Computed values

[PBEsol] PbSiAs2 in P3m1, No. 156: a-axis length = 4.369 Å, lattice constant c = 6.455 Å, theoretical density = 5.993 g/cc, mean distance to the closest neighbouring atom = 2.527 Å
[SCAN] GaAlNAs in P3m1: average DOS within approximately ±0.2 eV of the Fermi level = 0.087 states/eV per atom
[MACE-MPA-0 (machine-learned potential)] BaPd2Bi2 in P4/mmm, No. 123 (remark: doubtful: it relaxed to a cell whose proportions differ from the given one's by over 8%): minimum optical phonon frequency ω_min at the Γ point (imaginary modes negative) = 50.75 cm⁻¹
[PET-OMat-S (machine-learned potential)] AgS in F-43m, No. 216: atomic volume = 23.1 A^3/atom
[PBE] RbK3Dy2Co in Cmcm, No. 63: formation enthalpy = 0.54 eV per atom
[MACE-MPA-0 (machine-learned potential)] Co3Ni4Cu in P3m1, No. 156: C44 = 65.29 GPa, Poisson's ratio (Voigt–Reuss–Hill average) = 0.308, longitudinal acoustic velocity (polycrystalline average) = 5.830 km s⁻¹, speed of sound (shear waves, polycrystal) = 3.072 km s⁻¹, Debye temperature derived from elastic moduli = 459.1 K
[GFN1-xTB (tight binding)] GeSi7 in R3, No. 146, +1.6% biaxial strain in the (0001) plane: average DOS within approximately ±0.2 eV of the Fermi level = 0.093 states/eV per atom, energy relative to the unstrained structure = 3.948 meV per atom, ⟨σ∥⟩ (tension positive) = 1.899 GPa
[PBE+U] Gd2Co17C3 in R-3m: largest atomic spin magnetic moment = 6.960 Bohr magnetons
[LDA] gallium monotelluride, sheet, -2.4% biaxial strain in its plane: minimum optical phonon frequency ω_min at the Γ point (imaginary modes negative) = 43.98 cm⁻¹
[HSE06@PBE] GeSi9 in Cm, No. 8, -1% uniaxial strain along [010]: calculated band-gap energy = 1.06 eV
[PBE] TiNbC2 in P4/mmm, No. 123: Debye temperature derived from elastic moduli = 854.8 K
[PET-OMAD-S (machine-learned potential)] GaB12C2 in R-3m, No. 166: atomic volume = 7.8 A^3/atom
[PBEsol] wurtzite gallium monophosphide in P6_3mc, No. 186: a-axis length = 3.834 Å, lattice constant c = 6.320 Å, theoretical density = 4.157 g/cc, mean distance to the closest neighbouring atom = 2.353 Å [experimental value: GaP (P63mc): a = 3.842, c = 6.335 Å (nanostructure, synchrotron X-ray diffraction); GaP (cubic -43m, F-43m): density 4130 kg/m³]
[MACE-MPA-0 (machine-learned potential)] hcp lutecium: minimum optical phonon frequency ω_min at the Γ point (imaginary modes negative) = 52.51 cm⁻¹
[PBEsol] Ag3Ni3Sn2 in Pm, No. 6: theoretical density = 10.01 g/cc, mean distance to the closest neighbouring atom = 2.597 Å, a-axis length = 5.379 Å, b-axis length = 4.255 Å, lattice constant c = 5.432 Å, conventional-cell β = 100.4 °
[MACE-MPA-0 (machine-learned potential)] GeSiO4 in P-6m2: atomic volume = 19.2 A^3/atom
[PBEsol] GaAl2As3 in P3m1: CBM effective mass = 0.08 m₀
[GLLB-SC] GeSi2 in I-4m2, +2% uniaxial strain along [001], other dimensions held: CBM effective mass = 0.28 m₀
[PBE] GeSi4C4Sn in R3m, No. 160: atomic volume = 13.3 A^3/atom
[rVV10] SnCuO2 in P4mm, No. 99 (remark: doubtful): average DOS within approximately ±0.2 eV of the Fermi level = 0.358 states/eV per atom
[rev-vdW-DF2] MoSeTe in P-6m2: calculated min. direct gap = 0.598 eV
[LDA+U] Li2TiWO6 in R3, No. 146: calculated band-gap energy = 2.89 eV
[LDA] HfZrS4 in P-3m1, No. 164, at 4 GPa (remark: doubtful: the gap is so narrow that the bands may be crossed or inverted): calculated band-gap energy = 0.05 eV
[PBEsol] TlSe-type thallium indium selenide (remark: doubtful: it includes the strain energy of another functional's geometry): formation enthalpy = -0.48 eV per atom